WCrO6 (space group Pm) was studied in DFT (PBE), where its computed smallest valence-to-conduction band gap at the same k-point equals 2.420 eV. ordered W0.5Mo0.5O3 (space group P4cc) (-1.5% biaxial strain in the (100) plane, other dimensions held) was studied in CHGNet 0.3.0 (machine-learned potential), where its minimum optical phonon frequency ω_min at the Γ point (imaginary modes negative) equals -175.9 cm⁻¹. Within r2SCAN meta-GGA, Hf3GeO8 (space group Pmmm) (remark: doubtful: it includes the strain energy of another functional's geometry) is found to have a heat of formation of -3.12 eV/atom. ScAlSi2O7 (space group C2) was studied in SevenNet-l3i5 (machine-learned potential), where its Hill shear modulus equals 72.65 GPa, its isotropic Young's modulus in the Voigt–Reuss–Hill (VRH) scheme equals 190.3 GPa, its Poisson's ratio (Voigt–Reuss–Hill average) equals 0.309, its longitudinal sound velocity vl (polycrystalline) equals 8.828 km s⁻¹, its S-wave velocity of the polycrystalline material equals 4.637 km s⁻¹ and its ΘD (elastic) equals 700.0 K. Within DFT (PBE), a sheet of HfZrSe2Te2 is found to have an E_vac − EF of 4.84 eV. IrNiSi (space group Amm2) was studied in MACE-MPA-0 (machine-learned potential) (remark: without LO-TO splitting), where its highest-frequency Γ mode without LO–TO splitting equals 407 cm⁻¹. Be2TaScSn2 (space group P-3m1) (at 4 GPa) was studied in rSCAN, where its DOS within ~0.2 eV of EF equals 0.229 states/eV per atom. Ge2In2STe4 (space group Cm) was studied in DFT-LDA, where its heat of formation equals -0.18 eV/atom. Within rev-vdW-DF2, ordered MoSe0.5Te1.5 (space group P3m1) (-3% uniaxial strain along [0001]) is found to have a cell volume per atom of 23.5 Å³/atom. Measurements on unstrained CsCoCl3 (phase not stated) find an ordered moment of 3 μB (powder, for Co, 4.2 K, neutron diffraction). CsCoCl3 (space group R-3m) (on the lattice of CsMnCl3) was studied in DFT (PBEsol), where its highest spin magnetic moment among all atomic sites equals 2.492 Bohr magnetons. Measurements on LaAlO3 (amorphous) find a band gap of 5.6 eV. Within GW (G0W0 from PBE), cubic perovskite LaAlO3 is found to have a computed E_gap of 4.77 eV. In the lab, unstrained TiO2 (rutile, P42/mnm) shows a band gap of 3.0 eV (direct). rutile TiO2 (space group P42/mnm) (+3% shear strain between [100] and [001]) was studied in GFN1-xTB (tight binding), where its computed E_gap equals 1.47 eV. K3Cl2I (space group P-6m2) was studied in DFT-LDA, where its electron band mass equals 0.40 m_e. ZnAl2ZrN4 (space group Pm) (at 9 GPa) was studied in DFT (PBEsol), where its lattice constant a equals 5.226 Å, its unit-cell parameter b equals 3.232 Å, its c-axis lattice parameter equals 5.394 Å, its ρ equals 4.859 g/cm^3, its ⟨dNN⟩ equals 1.896 Å and its shortest bond length from Zn to its first coordination sphere equals 1.974 Å. MoO3 (space group Pm-3m) was studied in PET-OMAD-S (machine-learned potential), where its Hill shear modulus equals 115.2 GPa, its isotropic Young's modulus in the Voigt–Reuss–Hill (VRH) scheme equals 293.4 GPa, its elastic tensor component C11 equals 559.6 GPa, its elastic tensor component C12 equals 45.06 GPa, its elastic tensor component C44 equals 62.63 GPa and its Poisson's ratio (Voigt–Reuss–Hill average) equals 0.274. Within SevenNet-l3i5+D3(BJ) (machine-learned potential), ordered Si0.5Ge2.5N4 (space group Pm) (+1.6% biaxial strain in the (001) plane, other dimensions held) is found to have a strain energy Es of 8.014 meV per atom and an avg. in-plane stress (+ = tension) of 6.440 GPa. When Nb2CAl (P63/mmc) is measured, the density is 6.34 g/cm³ (polycrystal). Nb2CAl (space group R-3m) was studied in r2SCAN meta-GGA, where its ρ equals 6.308 g/cm^3, its ⟨dNN⟩ equals 2.360 Å, its lattice constant a equals 3.115 Å, its c-axis lattice parameter equals 21.13 Å and its average distance from the Al site to its 6 nearest neighbors equals 2.920 Å. Experiment gives AlAs (F-43m) a volume of 22.67 Å³/atom (diffraction). Within MS2, wurtzite AlAs is found to have a cell volume per atom of 23.0 Å³/atom. Experiment gives unstrained MoP (P-6m2) a volume of 14.35 Å³/atom (diffraction). MoP (space group P-6m2) (-1% biaxial strain in the (10-10) plane) was studied in SevenNet-l3i5 (machine-learned potential), where its cell volume per atom equals 14.5 Å³/atom. Pd (space group Fm-3m) (-0.5% uniaxial strain along [111]) was studied in r2SCAN meta-GGA, where its DOS within ~0.2 eV of EF equals 2.071 states/eV per atom, its average Fermi velocity equals 2.888 10⁵ m/s, its strain energy Es equals 0.175 meV per atom and its uniaxial tensile stress (negative in compression) equals -0.809 GPa. Within SevenNet-0 (machine-learned potential), RuNbO4 (space group Cmmm) is found to have a bulk modulus B of 219 GPa. Within SevenNet-0 (machine-learned potential), AlNbO4 (space group Pbcn) (+1.2% biaxial strain in the (001) plane) is found to have a cell volume per atom of 10.5 Å³/atom. Within PBE+D3(BJ), CdI2-type MgBr2 (+1% biaxial strain in the (0001) plane) (remark: doubtful) is found to have a birefringence Δn (ne − no) of -0.093. KNbO3 (space group Pm-3m) was studied in MS2, where its computed E_gap equals 1.66 eV. Within PET-OMat-S (machine-learned potential), ordered Mg0.6Zn0.4S0.6Se0.4 (space group Cm) is found to have a Hill shear modulus of 21.53 GPa, an isotropic Young's modulus in the Voigt–Reuss–Hill (VRH) scheme of 57.11 GPa, a Poisson's ratio (Voigt–Reuss–Hill average) of 0.326, a longitudinal sound velocity vl (polycrystalline) of 5.061 km s⁻¹, a S-wave velocity of the polycrystalline material of 2.570 km s⁻¹ and a ΘD (elastic) of 300.2 K. TiTaNbMo3 (space group Cmm2) was studied in r2SCAN meta-GGA, where its DOS within ~0.2 eV of EF equals 0.921 states/eV per atom. Within AM05, LiLaTa2O7 (space group I-4m2) (remark: doubtful: it includes the strain energy of another functional's geometry) is found to have a heat of formation of -3.09 eV/atom. Within PET-OMAD-S (machine-learned potential), Ag3As (space group Pm-3m) is found to have a longitudinal sound velocity vl (polycrystalline) of 3.818 km s⁻¹, a S-wave velocity of the polycrystalline material of 1.694 km s⁻¹ and a ΘD (elastic) of 221.3 K. Experiment gives HfO2 (P21/c) a volume of 11.53 Å³/atom (diffraction). rutile HfO2 (space group P4_2/mnm) was studied in WC, where its cell volume per atom equals 12.4 Å³/atom. YAlZrO5 (space group Amm2) (at 6 GPa) was studied in MS2, where its cell volume per atom equals 12.9 Å³/atom. Within DFT (PBE), ZrOSe (space group I-4m2) (remark: doubtful: it includes the strain energy of another functional's geometry) is found to have a heat of formation of -1.62 eV/atom. Experiment gives CdS (F-43m) a volume of 24.81 Å³/atom (diffraction). Within DFT (PBEsol), B1 CdS (started as rocksalt) is found to have a cell volume per atom of 19.7 Å³/atom.